At the MACE-MPA-0 (machine-learned potential) level, LaHf2Zn3In6 (C2/m) shows a lowest optical-branch frequency at the BZ center (negative for an imaginary mode) of 44.89 cm⁻¹.
At the LDA level, Si3Ge2Sn (P3m1) (-2.4% uniaxial strain along [0001], other dimensions held) shows a density of states within about 0.2 eV of the Fermi energy of 0.060 states/eV per atom.
According to SevenNet-l3i5 (machine-learned potential), ordered HgSe0.4Te0.6 (R3m, rhombohedral) has an atomic volume of 34 A^3/atom.
According to r²SCAN+rVV10, Fe4GaZn (P-1, triclinic) has an atomic volume of 12 A^3/atom.
At the r²SCAN level, PbCd3SeTe3 (Pmm2, orthorhombic) shows an electron band mass of 0.27 mₑ.
At the r²SCAN+SOC level, RbAgSeTe2 (C2/c) shows a calculated energy gap of 0.0 eV.
At the PBEsol level, SrCuAgSiSSe3 (P1, triclinic) shows a reciprocal of the direction-averaged inverse hole effective mass of 0.887 mₑ, a Hill-averaged shear modulus GH of 17.50 GPa, a Hill-averaged Young's modulus of 46.24 GPa, a Poisson's ratio (Voigt–Reuss–Hill average) of 0.321 and a polycrystalline longitudinal sound velocity of 3.588 km s⁻¹.
According to SCAN, IrPtSn4 (P4/mmm) (remark: doubtful: it includes the strain energy of another functional's geometry) has a heat of formation of -0.5 eV per atom.
At the PBEsol level, SnSi5 (P3m1, trigonal) shows an elastic stiffness constant C44 of 43.73 GPa, a Poisson's ratio (Voigt–Reuss–Hill average) of 0.264, a Vickers hardness predicted by an empirical model of 6.691 GPa, a polycrystalline longitudinal sound velocity of 6.530 km s⁻¹, a transverse elastic wave velocity in the polycrystal of 3.699 km s⁻¹ and an elastic Debye temperature θD of 436.1 K.
At the MACE-MPA-0 (machine-learned potential) level, Ba4SrO5 (I4/m) (+1.12% shear strain between [110] and [001]) shows a strain energy per atom of 0.288 meV atom⁻¹ and a shear stress of 0.392 GPa.
According to vdW-DF2, CaMg2Ag2 (I4/mmm, tetragonal) ((100) in-plane biaxial strain of +2%) has a density of states within about 0.2 eV of the Fermi energy of 0.525 states/eV per atom, a strain energy per atom of 3.482 meV atom⁻¹ and an avg. in-plane stress (+ = tension) of 0.944 GPa.
According to PBEsol, PbCaS2 (R-3m, rhombohedral) has an atomic volume of 24 A^3/atom.
According to TASK, MgZrGa2 (P4/mmm) has a density of states within about 0.2 eV of the Fermi energy of 0.263 states/eV per atom and a mean Fermi speed of 8.026 10⁵ m/s.
According to PET-MAD-S 1.6 (machine-learned potential), ScAl5N6 (P-4m2, tetragonal) ((110) in-plane biaxial strain of +1.6%) has an atomic volume of 11 A^3/atom.
According to PBEsol, Rb2AsBr5 (I4mm, tetragonal) has an elastic Debye temperature θD of 130.4 K.
At the PBEsol level, SiGe7 (P-4m2) (remark: without LO-TO splitting) shows a highest Γ-point phonon frequency of 392 cm⁻¹.
According to PET-OMat-S (machine-learned potential), MoAl2 (Cmmm, orthorhombic) has an atomic volume of 15 A^3/atom.
According to r²SCAN, MgCdSi2P4 (I-4, tetragonal) has an orientationally averaged electronic relative permittivity εr,∞ of 8.646 and a directionally averaged long-wavelength refractive index of 2.940.
At the PET-OMAD-S (machine-learned potential) level, TaSi3Ge4 (R3m, rhombohedral) (remark: without LO-TO splitting) shows a highest Γ-point phonon frequency of 396 cm⁻¹.
At the GFN1-xTB (tight binding) level, SnSi5C6 (P-4m2, tetragonal) shows an electron band mass of 0.44 mₑ.
At the HSE06 level, NbMoW (Imma, orthorhombic) shows a calculated energy gap of 0.0 eV.
At the r²SCAN level, Rh2NiGe (P4/mmm) shows a lowest optical-branch frequency at the BZ center (negative for an imaginary mode) of 99.10 cm⁻¹.
According to r²SCAN+rVV10+SOC, FrCsAgInCl6 (F-43m) has an atomic volume of 29 A^3/atom.
According to r²SCAN, Zr5W (C2/m, monoclinic) has a lowest optical-branch frequency at the BZ center (negative for an imaginary mode) of -41.29 cm⁻¹.
At the EAM (force field) level, W (Ibam, orthorhombic) (remark: doubtful: it relaxed to a cell whose proportions differ from the given one's by over 8%) shows an atomic volume of 17 A^3/atom. Experimentally, W (Im-3m) has a volume of 15.85 Å³/atom (diffraction).
According to LDA, NiSnF6 (R-3, rhombohedral) (-2% uniaxial strain parallel to [0001]) has a magnetic moment per atom of 0.2 μB/atom.
At the mBEEF level, Al2Ni3As (R-3m, rhombohedral) (remark: doubtful: the average over energy may be far from the value at the Fermi level itself, and can even change the other way) shows a density of states within about 0.2 eV of the Fermi energy of 0.426 states/eV per atom.
According to rVV10, Te4Sb3AsCl4 (Cm) has a reciprocal of the direction-averaged inverse hole effective mass of 0.533 mₑ, a Hill-averaged shear modulus GH of 9.94 GPa, a Hill-averaged Young's modulus of 25.82 GPa and a Poisson's ratio (Voigt–Reuss–Hill average) of 0.299.
At the LDA level, Mo4Si2CN (P-3m1, trigonal) (remark: doubtful: it includes the strain energy of another functional's geometry) shows a heat of formation of -0.3 eV per atom.
At the AM05 level, MnRu2Sn (P4/mmm, tetragonal) shows a magnetic moment per atom of 0.8 μB/atom.
At the r²SCAN level, BaCuZn2 (R3m, rhombohedral) shows a density of states within about 0.2 eV of the Fermi energy of 0.548 states/eV per atom, a mean Fermi speed of 5.556 10⁵ m/s, a direction-averaged Drude plasma frequency of 5.118 eV, an intraband plasma frequency ωp (E ∥ ab) of 5.956 eV, an unscreened plasma frequency along c of 2.763 eV and a product of resistivity and electron mean free path, averaged over directions of 14.49 10⁻¹⁶ Ω m².
According to r²SCAN, BaSrHf2O6 (Imm2, orthorhombic) (remark: without LO-TO splitting) has a highest Γ-point phonon frequency of 817 cm⁻¹.